{"compound": "monoclinic As2STe2", "space_group": "C2/m", "system": "biaxial ε∥ = -1.2%, (100) plane", "method": "PET-OMat-S+D3(BJ) (machine-learned potential)", "energy relative to the unstrained structure [meV/atom]": 1.687, "mean in-plane stress σ∥ (positive = tensile) [GPa]": -0.925}
{"compound": "trigonal CdTe2Zn", "space_group": "P3m1", "system": "biaxial ε∥ = +1.5%, (0001) plane", "method": "bond-order (force field)", "average volume per atom [Å3/atom]": 31}
{"compound": "trigonal MnNi9Pt2", "space_group": "P-3m1", "method": "DFT-LDA", "remark": "doubtful: it includes the strain energy of another functional's geometry", "ΔEf [eV per atom]": 0.0}
{"compound": "anatase (titania)", "system": "biaxial ε∥ = +2%, (001) plane", "method": "GFN1-xTB (tight binding)", "average volume per atom [Å3/atom]": 10, "experiment": "unstrained TiO2 (I41/amd): volume 12.01 Å³/atom (diffraction)"}
{"compound": "rhombohedral B2LaO6Sc", "space_group": "R-3", "method": "MACE-MPA-0 (machine-learned potential)", "single-crystal elastic constant C44 [GPa]": 42.01, "ν_VRH": 0.337, "longitudinal wave velocity of the polycrystalline aggregate [km/s]": 6.766, "transverse elastic wave velocity in the polycrystal [km/s]": 3.357, "Debye temperature from elastic wave velocities [K]": 489.3}
{"compound": "trigonal CdS3SeZn3", "space_group": "P3m1", "method": "GGA-PBEsol", "ΔEf [eV per atom]": -0.7}
{"compound": "Sc2InGa3N6", "space_group": "Pm", "method": "GGA-PBEsol", "minimum first-shell coordination distance d_min of Sc [Å]": 2.182, "maximum first-shell bond length around scandium [Å]": 2.278}
{"compound": "beta-cobalt monoaluminide", "system": "[111] axis strained uniaxially by +1.5%", "method": "GGA-PBE", "lowest q = 0 optical phonon frequency ν_opt (minus sign if imaginary) [1/cm]": 300.5}
{"compound": "SnBi4Te7", "space_group": "P-3m1", "system": "-1.5% biaxial strain in the (0001) plane", "method": "HSE06@PBE", "calculated Eg^dir [eV]": 0.653}
{"compound": "orthorhombic AlCsO4Si", "space_group": "Pnc2", "method": "SevenNet-l3i5 (machine-learned potential)", "isotropic shear modulus μ (Hill approximation) [GPa]": 29.89, "Hill Young's modulus EH [GPa]": 76.11, "highest phonon frequency at q = 0 for the cell used in the calculation [1/cm]": 1122, "energy relative to the Pna21 ordering [meV/atom]": 88.14, "ν_VRH": 0.273, "longitudinal wave velocity of the polycrystalline aggregate [km/s]": 5.240}
{"compound": "tetragonal Be3HgO4", "space_group": "I-42m", "method": "r²SCAN+rVV10", "single-crystal elastic constant C33 [GPa]": 226.7, "single-crystal elastic constant C44 [GPa]": 94.67, "ν_VRH": 0.308, "longitudinal wave velocity of the polycrystalline aggregate [km/s]": 6.544, "transverse elastic wave velocity in the polycrystal [km/s]": 3.449, "Debye temperature from elastic wave velocities [K]": 553.7}
{"compound": "BiS3Sb", "system": "free-standing 2D crystal, under an in-plane biaxial strain of +0.8%", "method": "optB88-vdW", "remark": "doubtful", "E_vac − E_CBM [eV]": 5.7}
{"compound": "epsilon-Bi2O3", "space_group": "Pccn", "system": "+1% biaxial strain in the (100) plane, other dimensions held", "method": "CHGNet 0.3.0 (machine-learned potential)", "remark": "doubtful: it relaxed to a cell whose proportions differ from the given one's by over 8%", "energy relative to the unstrained structure [meV/atom]": 0.801, "mean in-plane stress σ∥ (positive = tensile) [GPa]": 0.774}
{"compound": "Ni4SiGe3", "space_group": "Pm", "system": "+0.5% uniaxial strain along [100]", "method": "GGA-PBE", "average volume per atom [Å3/atom]": 13}
{"compound": "WMoSe6", "space_group": "P4mm", "method": "r²SCAN", "ΔEf [eV per atom]": 0.1}
{"compound": "NaCl-type tin monophosphide", "system": "[001] axis strained uniaxially by +1.5%", "method": "PET-MAD-S 1.6 (machine-learned potential)", "remark": "without LO-TO splitting", "ω_max(Γ) [1/cm]": 94}
{"compound": "ZrTiSi2", "space_group": "Pmn21", "method": "revPBE", "DOS near EF (about ±0.2 eV) [states/eV per atom]": 0.299}
{"compound": "In4Ga2Se5S", "system": "sheet, -0.75% biaxial strain in its plane", "method": "PBE+D3", "average electron effective mass [m_e]": 0.20}
{"compound": "hexagonal MoO8W3", "space_group": "P-6m2", "method": "rVV10", "lowest q = 0 optical phonon frequency ν_opt (minus sign if imaginary) [1/cm]": 16.30}
{"compound": "tetragonal O9Pb3SnTi2", "space_group": "P4/mmm", "method": "GGA-PBEsol", "remark": "without LO-TO splitting", "ω_max(Γ) [1/cm]": 771}
{"compound": "orthorhombic MoN6Nb5", "space_group": "Amm2", "system": "[010] axis strained uniaxially by +2%", "method": "DFT-LDA", "DOS near EF (about ±0.4 eV) [states/eV per atom]": 0.247}
{"compound": "orthorhombic AgNi", "space_group": "Cmmm", "method": "GGA-PBE", "total magnetic moment per atom [Bohr magnetons per atom]": 0.2}
{"compound": "rhombohedral Al4Ga3P7", "space_group": "R3m", "system": "R3m atomic arrangement with 29% mixed pairs", "method": "HSE", "remark": "doubtful: it includes the strain energy of another functional's geometry", "relative energy taking the R3m atomic ordering with 43% unlike-species pairs as zero [meV/atom]": -0.568}
{"compound": "rocksalt niobium(IV) carbide", "space_group": "Fm-3m", "method": "GGA-PBE", "single-crystal elastic constant C44 [GPa]": 168.0, "ν_VRH": 0.226, "longitudinal wave velocity of the polycrystalline aggregate [km/s]": 8.604, "transverse elastic wave velocity in the polycrystal [km/s]": 5.120, "Debye temperature from elastic wave velocities [K]": 752.2, "experiment": "C44 150 GPa (rock salt, single crystal), Poisson's ratio 0.22 (298 K), Debye temperature 761 K (calorimetric, per gram-atom of alloy, low-temperature heat capacity)"}